First-principles data

Calculations on K2Se (potassium selenide) (space group Pnma) with hybrid DFT (HSE06) yield a calculated direct band gap of 2.96 eV and a calculated band gap in the presence of spin-orbit coupling of 2.89 eV.

Calculations on NaO9V4 (space group Pc) with r²SCAN+U yield an average volume per atom of 12.0 Å3/atom.

With DFT (r2SCAN), we obtain for the (101) face of Ge4Zr5 (space group P41212) an E_surf of 1.66 J m⁻².

Calculations on Mg16PS15 (space group Fmm2) with r²SCANh yield a calculated band-gap energy of 1.54 eV.

Calculations on Co8CuHf3 (space group R3m) with DFT (r2SCAN) yield a highest magnetic moment on any atom of 1.68 μB, a volume magnetization μ0M of 0.72 T, a magnitude of the spin polarisation of the Fermi-level density of states of 53 % and an energy change from FM to the most stable non-FM ordering of 56 meV per magnetic atom.

With the study of adsorption in HSE06 (starting from r²SCAN's structures), we obtain for the (102) face of stannite CuGaSe4Zn2 a HSE06-calculated oxygen adsorption energy ΔE_O of 2.30 eV, a HSE06-calculated sulfur adsorption energy ΔE_S of 0.83 eV and a difference in adsorption energies (O minus S) at the HSE06 level of 1.47 eV.

Calculations on the (110) face of OSc3Zn3 (space group Fd-3m) with DFT (r2SCAN) yield an E_surf of 1.56 J m⁻².

With DFT (PBEsol), we obtain for the (301) face of CoGeTm (space group Pnma) (no spin) an E_surf of 1.71 J m⁻².

With DFT (r2SCAN), we obtain for the (110) surface of HfZn8Si7Sb16 (space group I-4) an E_surf of 0.76 J m⁻².

Calculations on AlHf4P (space group I422) with r²SCAN+rVV10 yield an average volume per atom of 18.6 Å3/atom.

Calculations on CN4Sr4 (space group Pnma) with DFT (r2SCAN) yield a compression modulus of 51 GPa.

Calculations on Mn in an interstitial position in β-gallium(II) sulfide (space group P63/mmc) with r²SCAN+rVV10, against HSE06's band edges yield a donor ionization energy of 0.25 eV, an acceptor ionization energy of 2.15 eV and a deepest defect level measured from the nearest band edge of 0.46 eV.

Calculations on RbPO3 (space group Pnma) with hybrid DFT (HSE06) yield a formation energy from the elements of -2.35 eV per atom. Measurements on RbPO3 (P21/c) find a formation enthalpy of -2.565 eV/atom (298.15 K, National Bureau of Standards evaluation of decomposition pressures).

Calculations on AgMo7O48Sc16 (space group Fmmm) with DFT (r2SCAN) yield a formation energy from the elements of -2.90 eV per atom.

Calculations on apatite-type barium chlorophosphate with an estimate of Ce³⁺'s light (r²SCAN+U ΔSCF and a learned potential's force constants) yield a predicted Stokes shift ΔS of the Ce³⁺ activator of 0.29 eV and an estimated bandwidth of each component of the Ce³⁺ emission doublet at room temperature of 212 meV.

Calculations on SeTe (space group P1) with DFT (r2SCAN) yield a crystallographic density Dx of 5.30 g/cm3, an E_hull (compound itself excluded from the hull) of 1 meV atom⁻¹ and a cohesive energy Ec of 2.41 eV per atom.

Calculations on MnB4 (manganese tetraboride) (space group Pnnm) with DFT (r2SCAN) yield an average volume per atom of 7.2 Å3/atom. When MnB4 (C2/m) is measured, the volume is 7.33 Å³/atom (diffraction).

With r²SCAN+rVV10, we obtain for GdI6KNa2 (space group R3) a formation energy from the elements of -1.54 eV per atom.

Calculations on Ni2SrZn (space group Pmma) with DFT (r2SCAN) yield a crystallographic density Dx of 6.10 g/cm3, an E_hull (compound itself excluded from the hull) of 16 meV atom⁻¹, a cohesive energy Ec of 3.30 eV per atom and a total DOS at the Fermi energy of 0.65 per eV per atom.

With DFT (r2SCAN), we obtain for BaLiLuS3 (space group C2/m) a formation energy from the elements of -2.20 eV per atom.

Calculations on the (210) surface of Mg2Ag5Ga3 (space group C2/c) with DFT (r2SCAN) yield an E_surf of 0.79 J m⁻².

Calculations on a neutral O vacancy in Bi2MgHfO6 (space group R3) (O-rich) with DFT (r2SCAN) yield an energy of formation of 4.70 eV.

With hybrid DFT (HSE06), we obtain for CdGe2P4Zn (space group I-4) a calculated direct band gap of 1.89 eV, a calculated band gap in the presence of spin-orbit coupling of 1.85 eV, a crystallographic density Dx of 4.36 g/cm3 and an E_hull (compound itself excluded from the hull) of 10 meV atom⁻¹.

Calculations on BaMg2P2 (space group P-3m1) with DFT (r2SCAN) yield an average volume per atom of 25.1 Å3/atom.